r2SCAN+U run on Li11Ni5O16 (space group Cm) (remark: the magnetic order is undecided) finished: net moment = 0.00 μB per atom
PBE force theorem run on Mn2CrI4Br3 (space group R-3m), transition: Curie finished: Curie-Weiss temperature by the force theorem = 43 K
r2SCAN run on Ge1 Lu2 Sn3 (space group I4₁md) finished: net moment = 0.00 μB per atom
PBE run on Ga1 Li1 Y1 (space group Immm) finished: density = 4.30 g/cm³, energy above competing phases = 98 meV/atom, cohesive energy = 3.16 eV/atom, states at Fermi level = 0.92 per eV per atom
r2SCAN+D4 run on LiCd(OH)3 (space group R3c) finished: energy of formation = -1.32 eV per atom
an optimally tuned hybrid (PBE-based) run on pyrochlore lutetium stannate finished: tuned share of exact exchange at short range = 26.4 %, spread of the Wannier function that it's tuned on = 1.03 Å²
r2SCAN+U run on Cl2 Cr1 I1 Rb1 (space group P4₂/mcm) finished: energy of formation = -1.45 eV per atom
r2SCAN run on Ca1 H4 Li2 (space group Cmcm) finished: calculated band gap = 3.86 eV
r2SCAN+rVV10 run on Cl6 Cs2 Na1 Pb1 (space group Fm3̄m) finished: density = 3.82 g/cm³, cohesive energy = 3.22 eV/atom, states at Fermi level = 0.174 per eV per atom
r2SCAN run on Ba2 La1 O6 Sb1 (space group C2/m) finished: energy of formation = -2.86 eV per atom
PBE run on Si3 Ta4 U1 (space group I4/mcm) finished: volume = 16.7 Å³ per atom
r2SCAN run on NaEuAu3P2 (space group R-3m) finished: volume = 24.5 Å³ per atom
r2SCAN+rVV10 run on As1 Au3 K3 Sb1 (space group R3m) finished: net moment = 0.00 μB per atom
r2SCAN run on O1 Ti3 (space group P3̄1m) finished: volume = 13.5 Å³ per atom [measured: O1 Ti3 (P-31c): volume 13.72 Å³/atom (diffraction)]
HSE06 run on Al2 C2 Ca1 (space group P3̄m1) finished: calculated least direct gap = 2.77 eV, density = 3.04 g/cm³, energy above competing phases = -77 meV/atom
r2SCAN run on LuRh3Pb2 (space group P-3m1) finished: density = 13.51 g/cm³, energy above competing phases = 70 meV/atom, cohesive energy = 4.78 eV/atom, states at Fermi level = 0.67 per eV per atom
r2SCAN+D4 run on antimony trioxide (space group Cmc2₁) finished: energy of formation = -1.42 eV per atom [measured: Sb2O3 (phase not stated): formation enthalpy -708.8 kJ/mol (298 K)]
r2SCAN run on Dy4MgBi5 (space group R-3m) (remark: 4f moments left out) finished: net moment = 0.00 μB per atom
r2SCAN run on strontium digermanide (space group I4₁/amd) finished: density = 5.07 g/cm³, energy above competing phases = 40 meV/atom, cohesive energy = 3.71 eV/atom, states at Fermi level = 0.35 per eV per atom
r2SCAN+D4 run on BPH3F5 (space group P21/m) finished: energy of formation = -1.93 eV per atom
r2SCAN run on Cu2 O5 Sr3 (space group Immm) finished: energy of formation = -2.16 eV per atom
r2SCAN run on B6 Np1 Re1 U1 (space group Pbam) finished: density = 12.46 g/cm³, energy above competing phases = 15 meV/atom, cohesive energy = 6.66 eV/atom, states at Fermi level = 0.33 per eV per atom
r2SCAN run on Ce2 Re3 Si5 (space group P4/mnc) finished: volume = 17.0 Å³ per atom
r2SCAN+U run on KPdCrF6 (space group R-3m) finished: energy of formation = -2.51 eV per atom